Calculations on ordered BiSbS0.5Te2.5 (space group Pm) with DFT (LDA) yield a computed band gap of 0.19 eV.
With DFT-r2SCAN, we obtain for a (110)-oriented film of FeCo (about 10 Å thick, with manganese in place of the outermost cobalt) a work function of 4.47 eV.
Calculations on ordered Si0.5Ge0.5 (space group R-3m) with DFT-PBEsol yield a formation energy of 0.02 eV/atom.
With DFT-PBEsol, we obtain for CsRbPb2Sn2O7 (space group P3) a density of 5.687 g/cm³, a mean distance to the nearest neighbour of 2.159 Å, a lattice constant a of 6.172 Å, a lattice constant c of 8.694 Å, a mean distance from Cs to its 9 nearest neighbours of 3.200 Å and a mean distance from Rb to its 9 nearest neighbours of 3.183 Å.
Calculations on the (110) TiPtSi surface (space group F-43m) (10.4 Å thick layer) with DFT-PBE yield an ionization energy of 4.21 eV.
With DFT-PBEsol, we obtain for Si on the Al site in CoAl3 (space group Pm-3m) (1/24 substitution) a substitution energy of 0.37 eV.
With DFT (LDA), we obtain for the (11-20) ordered Mg0.5Zn0.5O surface (space group R-3m) (7.6 Å thick layer) (remark: doubtful: it includes the strain energy of another functional's geometry) a surface energy of 2.09 J/m2.
Calculations on TiCuAl3 (space group P3m1) with DFT-PBE (remark: doubtful: it includes the strain energy of another functional's geometry) yield a formation energy of -0.13 eV/atom.
Calculations on FeSb2 (iron diantimonide) (space group Pnnm) with DFT-PBEsol yield a lattice constant a of 5.776 Å, a lattice constant b of 6.428 Å, a lattice constant c of 3.118 Å, a density of 8.588 g/cm³, a mean distance to the nearest neighbour of 2.525 Å and a shortest distance between two atoms of 2.525 Å. In the lab, it shows a = 5.82, b = 6.52, c = 3.19 Å (marcasite, single crystal, on the paper's own axes) and a density of 8.27 g/cm³ (seinajokite, marcasite type).
Calculations on Sb on the Se site in SnSSe (space group P6_3mc) (doped with 12.5% antimony, biaxially strained by +1.6% in the ordered crystal's own (0001) plane) with PBE+D3(BJ) yield a lattice constant a of 3.814 Å, a lattice constant c of 11.43 Å, a mean distance from the doped site to its 3 nearest neighbours of 2.690 Å and a change in volume per atom of -1.489 %.
With DFT-PBEsol, we obtain for Pd3PtSe8 (space group R-3) a volume of 19.3 Å³/atom.
Calculations on the (11-20) WMo2C3 surface (space group P-6m2) (7.2 Å thick layer) with DFT-PBE (remark: doubtful: it includes the strain energy of another functional's geometry) yield a surface energy of 3.58 J/m2.
Calculations on ZnRh2O4 (zinc rhodium oxide) (space group Fd-3m) with DFT-PBEsol yield a volume of 11.0 Å³/atom. When ZnRh2O4 (Fd-3m) is measured, the volume is 11.12 Å³/atom (diffraction).
Calculations on B on the Si site (site 1 of 2) in ordered Ge0.25Si0.75O2 (space group P2/m) (dopant: B, 8.33%) with DFT (LDA) yield a computed widest gap near the Fermi level of 4.029 eV and a computed gap between filled and empty levels of 0.000 eV.
With DFT-PBEsol, we obtain for the (11-20) Si2CGe surface (space group P3m1) (6.8 Å thick layer) a mean distance to the nearest neighbour of 1.997 Å, a distance between the film's outermost nuclei of 6.782 Å and a shortest distance between two atoms of 1.825 Å.
With WC, we obtain for the (100) rutile titanium dioxide surface (6.9 Å thick layer) a computed band gap of 2.14 eV. Experiment gives bulk TiO2 (rutile, P42/mnm) a band gap of 3.0 eV (direct).